ScAlN2 (P4/mmm), (110) surface, 10.7 Å film; DFT-PBEsol; ionization energy: 3.7 eV
ordered InSe0.5S0.5 (P3m1), atomically thin sheet, 4 layers thick; PBE+D3(BJ) (remark: doubtful); ionization energy: 5.9 eV
AlB2N3 (Cm), (010) surface, 5.3 Å film; DFT-PBE; ionization energy: 5.2 eV
orthorhombic tridymite (SiO2) (C2221), (110) surface plane, 4.4 Å thick; r2SCAN+rVV10; ionization energy: 8.7 eV; vs experiment: SiO2 (amorphous): ionisation energy 9.4 eV
(11-20) ordered Mg0.5Zn0.5O surface (R3m), 4.9 Å thick; DFT-PBE; ionization energy: 5.5 eV
AlCl3 (C2/m), atomically thin sheet, 2 layers thick; TPSS; ionization energy: 7.9 eV
HfSSe (P21/m), atomically thin sheet, 3 layers thick; rev-vdW-DF2; ionization energy: 6.1 eV
(11-20) wurtzite InSb surface, 11.4 Å thick; DFT (LDA); ionization energy: 4.9 eV; vs experiment: InSb (F-43m): ionisation energy 4.8 eV (sum of gap and electron affinity)
(11-20) InAl2Sb3 surface (P3m1), 9.0 Å thick; SCAN; ionization energy: 5.0 eV
CdI2-type SnSe2, atomically thin sheet, 1 monolayer; PBE+D3(BJ); ionization energy: 6.0 eV
(110) SnSSe surface (Imma), 10.6 Å thick; r2SCAN+D3(BJ); ionization energy: 6.0 eV
Na2Se, (110) slab, ca. 10 Å thick, outermost sodium exchanged for silver; DFT-PBEsol; ionization energy: 5.6 eV
SnGeSeTe (Pm), sheet, 1 layer; DFT-PBE (remark: doubtful); ionization energy: 4.0 eV
SrPbCl4, (11-20) slab, approx. thickness: 8 Å, orientation: {110} (parent cubic basis), substitution: Hg for outermost Pb; PBE0@PBE; ionization energy: 7.6 eV
Ge (Ia-3), (110) surface, 7.4 Å film, hydrogen-capped; DFT-PBEsol; ionization energy: 4.4 eV
ordered InTe0.5S0.5, atomically thin sheet; PBE+D3; ionization energy: 5.2 eV
(11-20) 9R-ZnS surface (R3m), 5.8 Å thick; RPBE+U; ionization energy: 6.3 eV; vs experiment: ZnS (phase not stated): ionisation energy 7.5 eV
Mo3Se2S4, atomically thin sheet; DFT-PBE; ionization energy: 5.7 eV
(11-20) ordered Hg0.8Cd0.2Se0.2Te0.8 surface (R3m), 9.1 Å thick; r2SCAN+rVV10; ionization energy: 5.2 eV
(11-20) PbSnSTe surface (R3m), 4.3 Å thick; hybrid DFT (HSE06); ionization energy: 5.0 eV
(010) ordered Ge0.5Si0.5O2 surface (Cmmm), 9.2 Å thick; HSE06@PBE; ionization energy: 8.9 eV
(110) Na2HgO2 surface (I4/mmm), 4.9 Å thick; DFT-PBE; ionization energy: 4.8 eV
CdGeAs2, (110) film, about 8 Å thick (on the ordered crystal's own axes); revPBE; ionization energy: 4.9 eV
greenockite (CdS), (10-10) surface plane, 10.9 Å thick; vdW-DF2; ionization energy: 6.2 eV; vs experiment: CdS (P63mc): ionisation energy 7.26 eV (photoemission)